Calculated properties

| formula | space group | case | functional | remark | result | lab value |
|---|---|---|---|---|---|---|
| D023 ZrAl<sub>3</sub> | - | - | OFR2 | - | formation enthalpy -0.51 eV atom⁻¹ | formation enthalpy -196 kJ/mol, or -0.5079 eV/atom (Knudsen effusion) |
| MgB<sub>4</sub> | Pnma | - | BEEF-vdW | - | unit-cell parameter a 5.496 Å; b lattice parameter 4.399 Å; unit-cell parameter c 7.417 Å | a = 5.464, b = 4.428, c = 7.472 Å (diffraction, on the paper's own axes) |
| β-FeSO<sub>4</sub> | - | - | PBEsol | - | unit-cell parameter a 8.690 Å; b lattice parameter 6.693 Å; unit-cell parameter c 4.815 Å | a = 8.704, b = 6.801, c = 4.787 Å (293 K, diffraction, on the paper's own axes) |
| TmAu<sub>2</sub> | I4/mmm | - | PBE+D3 | - | formation enthalpy -0.90 eV atom⁻¹ | - |
| LaPt | Cmcm | - | HSE06+D3 | - | cell volume per atom 23.8 Å³ per atom | - |
| Tl<sub>6</sub>SI<sub>4</sub> | P4/mnc | - | BLYP | it relaxed far from the starting structure | cell volume per atom 50.5 Å³ per atom | volume 36.69 Å³/atom (293 K, diffraction) |
| TiS<sub>3</sub> | P2<sub>1</sub>/m | structure relaxed with r2SCAN+rVV10 | B3LYP | it relaxed far from the starting structure | computed smallest valence-to-conduction band separation at the same k-point 1.58 eV | band gap 1.0 eV |
| MgZn2-type ScFe<sub>2</sub> | - | - | rVV10 | - | unit-cell parameter a 4.912 Å; unit-cell parameter c 8.066 Å | a = 4.974, c = 8.135 Å (300 K, powder XRD) |
| Mn<sub>5</sub>Si<sub>3</sub>O<sub>12</sub> | Ia-3d | - | PBE0 | - | computed energy gap 3.62 eV | - |
| spinel CdIn<sub>2</sub>S<sub>4</sub> | - | - | r2SCAN | - | formation enthalpy -0.82 eV atom⁻¹ | - |
| sursassite Mn<sub>2</sub>Al<sub>3</sub>Si<sub>3</sub>O<sub>11</sub>(OH)<sub>3</sub> | - | - | PBE+U | - | unit-cell parameter a 8.774 Å; b lattice parameter 5.828 Å; unit-cell parameter c 9.799 Å; crystallographic angle β 109.44 degrees | - |
| CsSCN | Pnma | - | PBEsol | - | isotropic shear modulus 4.07 GPa; effective isotropic Young modulus Y 11.0 GPa; isotropic Poisson's ratio 0.356; second-order elastic constant C<sub>11</sub> 18.4 GPa; second-order elastic constant C<sub>12</sub> 6.5 GPa; second-order elastic constant C<sub>13</sub> 14.3 GPa | - |